Calculated properties

[HLE17] monoclinic lanthanum niobate: calculated direct band gap = 3.126 eV [lab value: band gap 4.35 eV (monoclinic fergusonite, powder, UV-vis diffuse reflectance)]
[hybrid DFT (HSE06)] CuAuLi₈ [I4₁/a]: DOS within ~0.4 eV of EF = 0.318 states/eV per atom
[MACE-MPA-0 (machine-learned potential)] Mg₃TiTa₃N₈ [R-3m], neutral vacancy on the Ta sublattice, 30-atom supercell, referenced to the pure elements: E_form = 8.9 eV
[DFT-PBEsol] CrFeAs [P-62m], Ni-on-Cr substitution, 1 out of 9 (remark: not the ground state): DOS within ~0.4 eV of EF = 1.040 states/eV per atom, spin polarisation near the Fermi level = 22.07 %, total spin moment ms of the cell = 17.37 μB, maximum local spin moment = 2.133 μB
[DFT (r2SCAN)] Fe₂Pt, film, in (001) orientation,, thickness of about 11 Å, with substitution of the outermost Fe by Cu (remark: doubtful): DOS within ~0.2 eV of EF = 0.486 states/eV per atom, spin polarisation near the Fermi level = -38.09 %
[hybrid DFT (HSE06)] Al₇P₄Sb₃ [R3]: calculated VBM–CBM gap = 1.9 eV
[DFT (r2SCAN)] Al₃NPAs [P1], Sb-on-P substitution (site 2 of 2), 1 out of 8: substitution energy E_sub = 2.2 eV
[mBEEF] Ru₂Co₃ [C2/m], (100) slab, t_film = 10.9 Å (remark: doubtful: it includes the strain energy of another functional's geometry): surface energy γ = 2.7 J/m²